| formula | space group | case | functional | remark | result | experiment |
|---|---|---|---|---|---|---|
| Mg2ZnTe3 | Cmc21 | - | hybrid DFT (HSE06) | - | calculated smallest valence-to-conduction band separation at the same k-point 3.02 eV; calculated band gap with SOC 2.73 eV | - |
| Ca3AsP2 | P-62m | - | hybrid DFT (HSE06) | - | calculated smallest valence-to-conduction band separation at the same k-point 1.71 eV; calculated band gap with SOC 0.86 eV; ρ 2.85 g/cm3; formation energy ΔE_cp relative to the most competing phases 10 meV per atom | - |
| Ga₄SnSb₂Se | I4̄2m | - | hybrid DFT (HSE06) | - | calculated smallest valence-to-conduction band separation at the same k-point 0.57 eV; calculated band gap with SOC 0.43 eV | - |
| Sm2Se2S | Cmcm | - | hybrid DFT (HSE06) | 4f levels left out | calculated smallest valence-to-conduction band separation at the same k-point 1.63 eV; calculated band gap with SOC 1.09 eV | - |
| BaPr2ZnS5 | I4/mcm | - | hybrid DFT (HSE06) | 4f levels left out | calculated smallest valence-to-conduction band separation at the same k-point 2.09 eV; calculated band gap with SOC 2.09 eV | - |
| IrPS | P2₁3 | - | hybrid DFT (HSE06) | - | calculated smallest valence-to-conduction band separation at the same k-point 3.19 eV; calculated band gap with SOC 2.62 eV | - |
| Hg₂TeCl₃ | P2₁/c | - | hybrid DFT (HSE06) | - | calculated smallest valence-to-conduction band separation at the same k-point 3.15 eV | - |
| Mg4HgS5 | I-4 | - | hybrid DFT (HSE06) | - | calculated smallest valence-to-conduction band separation at the same k-point 3.43 eV; ρ 3.27 g/cm3; formation energy ΔE_cp relative to the most competing phases 17 meV per atom | - |
| Mg3Te2Se | Cc | - | hybrid DFT (HSE06) | - | calculated smallest valence-to-conduction band separation at the same k-point 3.20 eV; calculated band gap with SOC 2.98 eV | - |
| Ba₃V₂O₇ | I4/mmm | - | hybrid DFT (HSE06) | - | calculated smallest valence-to-conduction band separation at the same k-point 2.28 eV; ρ 6.23 g/cm3; formation energy ΔE_cp relative to the most competing phases 71 meV per atom | - |
| MnBO₃ | C2/c | - | hybrid DFT (HSE06) | - | calculated smallest valence-to-conduction band separation at the same k-point 2.81 eV; ρ 4.16 g/cm3 | - |
| ordered Ba₀.₂Sr₀.₈O | R3̄m | - | hybrid DFT (HSE06) | - | calculated smallest valence-to-conduction band separation at the same k-point 4.27 eV; calculated band gap with SOC 4.22 eV; ρ 5.28 g/cm3; formation energy ΔE_cp relative to the most competing phases 15 meV per atom | - |
| Ba₆ThO₈ | Fm3̄m | - | DFT (r2SCAN) | - | calculated smallest valence-to-conduction band separation at the same k-point 3.13 eV | - |
| BiAsSe₃ | R3m | - | hybrid DFT (HSE06) | - | calculated smallest valence-to-conduction band separation at the same k-point 0.59 eV; calculated band gap with SOC 0.28 eV | - |
| cubic spinel ZnV₂O₄ | - | - | DFT (r2SCAN) | - | calculated smallest valence-to-conduction band separation at the same k-point 0.35 eV | - |
| SrZrO₃ | R3m | - | hybrid DFT (HSE06) | - | calculated smallest valence-to-conduction band separation at the same k-point 5.41 eV | - |
| CsTeSe₃ | P2₁/c | - | r2SCAN+rVV10 | - | calculated smallest valence-to-conduction band separation at the same k-point 1.22 eV | - |
| chalcopyrite BeSnP₂ | - | - | hybrid DFT (HSE06) | - | calculated smallest valence-to-conduction band separation at the same k-point 1.74 eV; calculated band gap with SOC 1.60 eV; ρ 4.00 g/cm3; formation energy ΔE_cp relative to the most competing phases 14 meV per atom | - |
| K₄HfTe₄ | P4₂/nmc | - | hybrid DFT (HSE06) | - | calculated smallest valence-to-conduction band separation at the same k-point 3.19 eV; calculated band gap with SOC 3.10 eV | - |
| Cs3ZnBr5 | I4/mcm | - | hybrid DFT (HSE06) | - | calculated smallest valence-to-conduction band separation at the same k-point 5.08 eV; calculated band gap with SOC 4.91 eV | - |
| Zn3BeS4 | R3m | - | hybrid DFT (HSE06) | - | calculated smallest valence-to-conduction band separation at the same k-point 3.83 eV | - |
| Cd₂ZnTe₃ | Cc | - | hybrid DFT (HSE06) | - | calculated smallest valence-to-conduction band separation at the same k-point 1.69 eV; calculated band gap with SOC 1.39 eV | - |
| BiSbTeSe₂ | R3m | - | hybrid DFT (HSE06) | - | calculated smallest valence-to-conduction band separation at the same k-point 0.73 eV | BiSbTeSe2 (alloy, R-3m): band gap = 0.16 eV (300 K, onset of infrared transmittance) |
| Ca₈Pt₆SbBF₄₈ | R3̄ | spin-unpolarized | r2SCAN0 | - | calculated smallest valence-to-conduction band separation at the same k-point 6.28 eV; ρ 4.70 g/cm3 | - |
| ThNBr | P4/nmm | - | hybrid DFT (HSE06) | - | calculated smallest valence-to-conduction band separation at the same k-point 3.79 eV; calculated band gap with SOC 3.62 eV | - |
| Bi₂FeGaO₆ | P1 | - | r2SCAN+U | - | calculated smallest valence-to-conduction band separation at the same k-point 2.55 eV | - |
| La₄O₄Se₃ | Amm2 | - | hybrid DFT (HSE06) | - | calculated smallest valence-to-conduction band separation at the same k-point 2.44 eV; calculated band gap with SOC 2.39 eV; ρ 6.14 g/cm3; formation energy ΔE_cp relative to the most competing phases -34 meV per atom | band gap = 1.89 eV (diffuse reflectance), optical gap = 1.9 eV (roughly, at an unstated temperature, by diffuse reflectance), density = 6.1 g/cm³ (single crystal, X-ray diffraction) |
| ZnGa2S4 | P-42m | - | hybrid DFT (HSE06) | - | calculated smallest valence-to-conduction band separation at the same k-point 3.17 eV; calculated band gap with SOC 3.14 eV | - |
| Cu4ZnGe2S7 | Cc | - | hybrid DFT (HSE06) | - | calculated smallest valence-to-conduction band separation at the same k-point 1.73 eV; calculated band gap with SOC 1.72 eV | - |
| β-Sr₂SiO₄ | P2₁/c | - | hybrid DFT (HSE06) | - | calculated smallest valence-to-conduction band separation at the same k-point 6.46 eV | - |
| AgCuSnTe₃ | Cc | - | hybrid DFT (HSE06) | - | calculated smallest valence-to-conduction band separation at the same k-point 0.35 eV; calculated band gap with SOC 0.16 eV | - |
| SrSiN₂ | P2₁/c | - | hybrid DFT (HSE06) | - | calculated smallest valence-to-conduction band separation at the same k-point 4.22 eV; calculated band gap with SOC 4.08 eV | optical gap = 4.2 eV (roughly, at an unstated temperature), band gap = 4.2 eV (powder, diffuse reflectance) |